Computed values

GGA-PBEsol gives TiFeAs (P-62m, hexagonal) a magnetic moment per atom of 0.4 μB/atom.

GGA-PBE predicts that a sheet of SnMoSe4 (+2.4% uniaxial strain in its plane, at right angles to a shortest lattice vector) has a work function φ of 5.3 eV.

PET-OMat-S (machine-learned potential) predicts that Sc2In2AlN5 (R3m) (+2.4% biaxial strain in the (0001) plane) has an atomic volume of 12 Å³ per atom.

LDA predicts that ScAlN$_{2}$ (R-3m, rhombohedral) (remark: doubtful: it includes the strain energy of another functional's geometry) has a formation energy of -2.2 eV per atom.

GGA-PBEsol predicts that YScSi$_{2}$O$_{7}$ (C2, monoclinic) has an average electron effective mass of 1.84 m0.

r²SCAN predicts that Au$_{2}$In$_{6}$Sn (P-3m1, trigonal) (-1.2% biaxial strain in the (0001) plane) has an atomic volume of 25 Å³ per atom.

HSE predicts that CaTiO$_{2}$S (P4/mmm, tetragonal) has a calculated minimum direct band gap of 2.298 eV.

PET-MAD-S 1.6 (machine-learned potential) gives titanium mononitride (TiN) an atomic volume of 10 Å³ per atom. Experiment gives TiN (Fm-3m) a volume of 9.51 Å³/atom (diffraction).

GGA-PBEsol predicts that rocksalt sodium bromide (+1.5% biaxial strain in the (001) plane) has a mass per unit volume of 3.194 g/cm³, an average nearest-neighbor distance of 2.949 Å, a shortest Na nearest-neighbour distance of 2.949 Å, a largest Na–ligand distance in the first coordination shell of 3.012 Å and an ε$_{⊥}$ (normal to the (001) plane) of -0.610 %. When unstrained NaBr (Fm-3m) is measured, the density is 3.205 g/cm³.

revPBE gives CdZn5O6 (Cm) (-1.2% biaxial strain in the (100) plane) an energy difference ΔE with respect to the unstrained lattice of 2.525 meV per atom and a direction-averaged in-plane stress σ$_{ip}$ (positive for tension) of -2.511 GPa.

LDA gives Au$_{2}$InAl$_{3}$ (Fmm2, orthorhombic) a calculated energy gap of 0.0 eV.

GGA-PBEsol predicts that PdNiSi2 (P21/m) (-0.75% biaxial strain in the (001) plane) has an a-axis length of 5.319 Å, a cell length b of 3.370 Å, a length of lattice vector c of 5.889 Å, a mass per unit volume of 6.962 g/cm³, an average nearest-neighbor distance of 2.327 Å and a shortest Pd nearest-neighbour distance of 2.429 Å.

GGA-PBEsol gives ScInN2 (Pmmm) an atomic volume of 12 Å³ per atom.

LDA predicts that B2 ruthenium aluminide (Pm-3m, cubic) has an atomic volume of 13 Å³ per atom. Measurements on it find a volume of 13.39 Å³/atom (diffraction).

GGA-PBEsol predicts that GeTi3O8 (P312) has an a-axis length of 5.797 Å, a length of lattice vector c of 19.06 Å, a mass per unit volume of 2.061 g/cm³, an average nearest-neighbor distance of 1.776 Å, a shortest Ge nearest-neighbour distance of 1.741 Å and a largest Ge–ligand distance in the first coordination shell of 1.743 Å.

GGA-PBEsol predicts that cubic CsSnCl3 (Pm-3m) has a compression modulus of 26 GPa.

r²SCAN+D3(BJ)-ATM predicts that WTiO$_{4}$ (Cmmm, orthorhombic) (+3% shear strain between [010] and [100]) has a density of electronic states g(E) within roughly 0.2 eV on either side of the Fermi level of 0.579 states/eV per atom.

GGA-PBEsol predicts that silver tantalate (AgTaO$_{3}$) (Pm-3m, cubic) has a mass per unit volume of 9.023 g/cm³, an average nearest-neighbor distance of 2.143 Å, an a-axis length of 3.958 Å and a Ta-site bond length averaged over the 6 nearest neighbours of 1.979 Å. In experiments on AgTaO3 (perovskite type), the density is 9.244 g/cm³ (X-ray cell volume).

MACE-MPA-0 (machine-learned potential) gives Zr$_{2}$HfN$_{3}$ (P-3m1, trigonal) (on the lattice of Zr2TiN3) a compression modulus of 365 GPa.

GGA-PBEsol predicts that InGaN2 (P3m1) (+1.2% shear strain between [0001] and [1-100]) (remark: without LO-TO splitting) has a highest phonon wavenumber at q = 0 (without LO–TO splitting) of 646 cm-1.

GGA-PBE predicts that L12 Ni$_{3}$Mn has an atomic volume of 11 Å³ per atom. When it is measured, the volume is 11.60 Å³/atom (diffraction).

GGA-PBEsol gives K$_{2}$TaBiO$_{6}$ (P4/mmm, tetragonal) a formation energy of -1.9 eV per atom.

GGA-PBE gives La$_{2}$CuHfS$_{6}$ (Fm-3m, cubic) (remark: doubtful: it includes the strain energy of another functional's geometry) a formation energy of -1.3 eV per atom.

r²SCAN+rVV10 predicts that SbB$_{5}$N$_{6}$ (Amm2, orthorhombic) has a calculated energy gap of 0.0 eV.